First-principles data

formula; symmetry; system; measured; theory; result
Ti-Pt-Bi compound Ti3Pt4Bi4; #121; +1% biaxial strain in the (100) plane; -; GW (G0W0@HSE06); calculated smallest direct gap 1.344 eV
Ca-Pd compound Ca8Pd; #225; -; -; HISS; calculated band gap 0.0 eV
Ir-Rh-Sn compound IrRhSn4; #123; -; -; rMGGAC; density of states within about 0.2 eV of the Fermi level 0.351 states/eV per atom
gamma′-trinickel aluminide; #221; +1.6% uniaxial strain along [111], other dimensions held; unstrained Ni3Al (cubic Cu3Au type (L1_2), Pm-3m): ordered moment 0.075 μB (for Ni, magnetisation); HSE06 hybrid DFT; "density of states within about 0.2 eV of the Fermi level 0.217 states/eV per atom; spin polarisation near the Fermi level 19.74 %; largest spin moment on one atom 0.564 μB"